First-principles data

formula, space group, system, theory, remark, result, measured
strontium oxide SrO2, "Immm, orthorhombic", "ε_[100] = +1%, uniaxial", MACE-MPA-0+D3(BJ) (machine-learned potential), -, volume 15.4 Å³/atom, unstrained SrO2 (I4/mmm): volume 13.76 Å³/atom (diffraction)
WMoSSe3, P3m1, -, rev-vdW-DF2, -, volume 19.8 Å³/atom, -
Zr3Ti3Ge2P, P-62m, -, DFT-r2SCAN, doubtful, resistivity from phonons at 300 K (in the basal plane) 112.6 μΩ cm; resistivity from phonons at 300 K (along c) 18.44 μΩ cm; electron-phonon coupling constant λ 0.106; electrons' mean free path at 300 K 13.21 nm, -
hafnium gallium nitride Hf2GaN, "P6_3/mmc, hexagonal", -, WC, -, density of states within about 0.2 eV of the Fermi level 0.302 states/eV per atom, -
SnGeSi4, I-4m2, +2.4% shear strain between [110] and [001], PBE0, -, calculated smallest direct gap 1.483 eV, -
B4P2AsSb, "P-4m2, tetragonal", -, DFT-r2SCAN, without LO-TO splitting, highest zone-center phonon 753 cm-1, -
SnPt3S6Se2, P3m1, -, r2SCAN+D3(BJ), -, lattice constant a 3.617 Å; lattice constant c 21.57 Å; density 7.161 g/cm³; mean distance to the nearest neighbour 2.458 Å, -
TaSe2H, "R3m, rhombohedral", lattice fixed to that of TaS2H, GW (G0W0 from HSE06), -, calculated band gap 2.23 eV, -
intermetallic HfTaWMo, "Cmm2, orthorhombic", lattice fixed to that of TiTaWMo, DFT-PBEsol, -, resistivity at 300 K 11.8 μΩ cm, -
wurtzite CdS, P63mc, -1% uniaxial strain along [0001], MACE-MPA-0 (machine-learned potential), -, volume 26.2 Å³/atom, unstrained CdS (P63mc): volume 25.12 Å³/atom (diffraction)
ruthenium silicide RuSi2, "I4/mcm, tetragonal", lattice fixed to that of CoSi2, r2SCAN+rVV10, -, density of states within about 0.2 eV of the Fermi level 0.562 states/eV per atom, -
ScHf3O2S2, "P3m1, trigonal", lattice fixed to that of ScHf3C2S2, DFT (LDA), -, density of states within about 0.2 eV of the Fermi level 0.756 states/eV per atom, -
palladium tin germanide Pd8SnGe, "C2/m, monoclinic", -, DFT-PBEsol, -, volume 16.3 Å³/atom, -
magnesium cadmium zinc oxide MgCdZn2O4, "Pmm2, orthorhombic", -, OFR2, doubtful, hole mass (harmonic mean over directions) 0.559 m_e, -
tin iron germanide SnFe3Ge2, "P6/mmm, hexagonal", -, r2SCAN+SOC, -, "density of states within about 0.2 eV of the Fermi level 0.536 states/eV per atom; largest spin moment on one atom 2.371 μB; largest orbital moment on one atom, in size 0.055 μB", -
Y4Zr2CN5, "C2/m, monoclinic", -, DFT-r2SCAN, -, mean distance from N to its 6 nearest neighbours 2.408 Å; mean distance from C to its 6 nearest neighbours 2.411 Å, -